Crystal  Space group  System  Functional  Remark  Result  experiment
ZrAuGaSn  Pmmm  Tl substituting for Ga, 1 in 8  DFT-HSE06  doubtful: it includes the strain energy of another functional's geometry  substitution energy E_sub 0.94 eV  -
RbK2I3  Immm  (100) surface, 10.0 Å film  PBEsol+D3(BJ)  doubtful: it includes the strain energy of another functional's geometry  surface energy 0.33 J/m2  -
InSiTe3  P-31m  -  r²SCAN+D3(BJ)  -  calculated Eg (direct) 0.961 eV  -
bismuth aluminum fluoride BiAlF6  R-3  -  r²SCAN+rVV10  -  calculated widest DOS gap near the Fermi level EF 6.024 eV; calculated highest occupied to lowest unoccupied eigenvalue gap 6.024 eV  -
intermetallic Mg2RhIn3  Pmma  H_i[0] center, 24-atom cell, from the pure elements  DFT-r2SCAN  -  formation enthalpy 1.16 eV  -
scheelite ScVO4  -  Se_V center, 1 in 8  DD-RSH-CAM  doubtful  calculated widest DOS gap near the Fermi level EF 3.845 eV  undoped ScVO4 (I41/amd): optical gap 3.49 eV (77 K, lowest band of the luminescence excitation spectrum)
K3NbO2S2  Fmm2  -  MACE-MPA-0+D3(BJ) (machine-learned potential)  doubtful: it relaxed to a cell whose proportions differ from the given one's by over 8%  ΔHf -1.82 eV atom⁻¹  -
Sc4ZrRh5  P4/mmm  (110) surface, 9.1 Å film  optB88-vdW  -  workfunction 4.26 eV  -
intermetallic CoPt3CuNi3  C2  -  MACE-MPA-0 (machine-learned potential)  -  ΔHf -0.08 eV atom⁻¹  -
gallium aluminum arsenide GaAlAs2  P3m1  Pb_Ga center (site 1 of 3), 1 in 12  DFT-HSE06  doubtful: it includes the strain energy of another functional's geometry  substitution energy E_sub 2.13 eV  -
TlAsTe2  R3m  (11-20) surface plane, 6.2 Å film  DFT-HSE06  -  surface energy 0.18 J/m2  -
intermetallic Au4Al  I4/m  (100) surface plane, 10.8 Å film  r²SCAN+SOC  doubtful: it includes the strain energy of another functional's geometry  surface energy 0.99 J/m2  -
Nb2Mo8CuPtAl4  Cm  -  r²SCAN+D3(BJ)  -  ΔHf -0.18 eV atom⁻¹  -
vanadium manganese gallium carbide V3MnGa2C2  P3m1  Ti_Mn center, 1 in 4  r²SCAN+rVV10  doubtful: it includes the strain energy of another functional's geometry  substitution energy E_sub -0.92 eV  -
barium rhodium antimonide BaRh2Sb  R-3m  -  DFT-PBEsol  -  electronic density of states near the Fermi level (within about 0.2 eV) 0.421 states/eV per atom; average Fermi velocity 4.247 10⁵ m/s; Hill shear modulus 26.25 GPa; aggregate Young's modulus Y (VRH) 69.95 GPa; single-crystal elastic constant C11 156.2 GPa; single-crystal elastic constant C12 68.42 GPa  -
lanthanum platinum arsenide LaPtAs  I41md  -  DFT (LDA)  doubtful: it includes the strain energy of another functional's geometry  ΔHf -1.27 eV atom⁻¹  -
rubidium palladium phosphide Rb2PdP2  Cmcm  P_i[0] center, 30-atom cell, from the pure elements  MACE-MPA-0 (machine-learned potential)  -  formation enthalpy 0.19 eV  -
intermetallic Zr6AuSn2  P31m  Au_Zr[0] center (13-fold site), 27-atom cell  DFT-HSE06  -  electronic density of states near the Fermi level (within about 0.4 eV) 0.673 states/eV per atom  -
intermetallic RuIrCuAl  P4mm  (110) surface plane, 8.1 Å film  DFT-HSE06  -  workfunction 4.86 eV  -
intermetallic Ta11Nb  Cmmm  Pb_Ta center (site 2 of 5), 9.09% Pb  DFT-r2SCAN  -  electronic density of states near the Fermi level (within about 0.4 eV) 0.896 states/eV per atom  -
niobium vanadium oxide NbVO5  Pnma  S_O center (site 4 of 4), 1 in 20  r²SCAN+D3(BJ)  -  substitution energy E_sub 2.67 eV  -
intermetallic MgPtNiAl  F-43m  (110) surface plane, 17.0 Å film  HSE03  -  electronic density of states near the Fermi level (within about 0.2 eV) 0.413 states/eV per atom  -
CaNi2SiAs  I4mm  (100) surface plane, 6.0 Å film  DFT-PBEsol  -  workfunction 3.97 eV  -
intermetallic Fe4Ni  -  slab model of the (10-11) surface, about 8 Å thick ({733} on the underlying cubic axes)  DFT-PBEsol  -  calculated band-gap energy 0.00 eV  -